Calculated properties

tetragonal Cu2CdSnO4 [I4mm], 10 GPa / rev-vdW-DF2 / N(E) within ~0.2 eV of E_F 0.390 states/eV per atom
tetragonal La2RuAlO6 [P4/mmm] / DFT-PBEsol / N(E) within ~0.2 eV of E_F 0.372 states/eV per atom / maximum site-projected spin moment 0.000 Bohr magnetons
B2 ruthenium monoaluminide, 5 GPa / DFT (LDA) / N(E) within ~0.2 eV of E_F 0.728 states/eV per atom / average electron speed at the Fermi level 5.975 10⁵ m/s
trigonal In3AsSb2 [P3m1] / DFT-PBEsol (remark: doubtful) / N(E) within ~0.2 eV of E_F 0.041 states/eV per atom
hexagonal Y3TiO6 [P-62m], +2.25% (0001) biaxial strain, out-of-plane dimension fixed / DFT (LDA) / N(E) within ~0.2 eV of E_F 0.470 states/eV per atom / DOS spin polarization near E_F 65.62 % / maximum site-projected spin moment 0.641 Bohr magnetons
tetragonal IrPt3Si4 [I4mm] / revTPSS / N(E) within ~0.2 eV of E_F 0.159 states/eV per atom
face-centered cubic cobalt metal, ε = +1.5% along [111], all other strain components zero / DFT (LDA) / N(E) within ~0.2 eV of E_F 1.259 states/eV per atom / average electron speed at the Fermi level 3.468 10⁵ m/s / DOS spin polarization near E_F -54.97 % / maximum site-projected spin moment 1.503 Bohr magnetons / energy relative to the unstrained structure 3.716 meV per atom / uniaxial tensile stress (negative in compression) 7.049 GPa [experiment: Co (cubic close-packed (fcc), nanocrystalline, Fm-3m): ordered moment = 1.8 μB (film, 21.6 nm, for Co, 300 K, SQUID magnetometry)]
orthorhombic PbMo3C2Ge2 [Cmm2] / DFT-PBEsol / N(E) within ~0.2 eV of E_F 0.687 states/eV per atom
orthorhombic RuNi3 [Pmmn], under +1.12% shear between [001] and [100] / DFT-PBEsol / N(E) within ~0.2 eV of E_F 1.810 states/eV per atom / energy relative to the unstrained structure 0.312 meV per atom / τ 0.795 GPa
beta′-CuZn / DFT-PBE / N(E) within ~0.2 eV of E_F 0.253 states/eV per atom / average electron speed at the Fermi level 12.72 10⁵ m/s
ScTaO2 [Pnnm], -0.5% biaxial strain in the (100) plane / DFT-PBEsol / N(E) within ~0.2 eV of E_F 0.304 states/eV per atom / energy relative to the unstrained structure 1.055 meV per atom / mean in-plane normal stress in the tension-positive convention -2.684 GPa
rhombohedral TaVC2 [R-3m] / DFT-PBE / N(E) within ~0.2 eV of E_F 0.406 states/eV per atom / average electron speed at the Fermi level 4.921 10⁵ m/s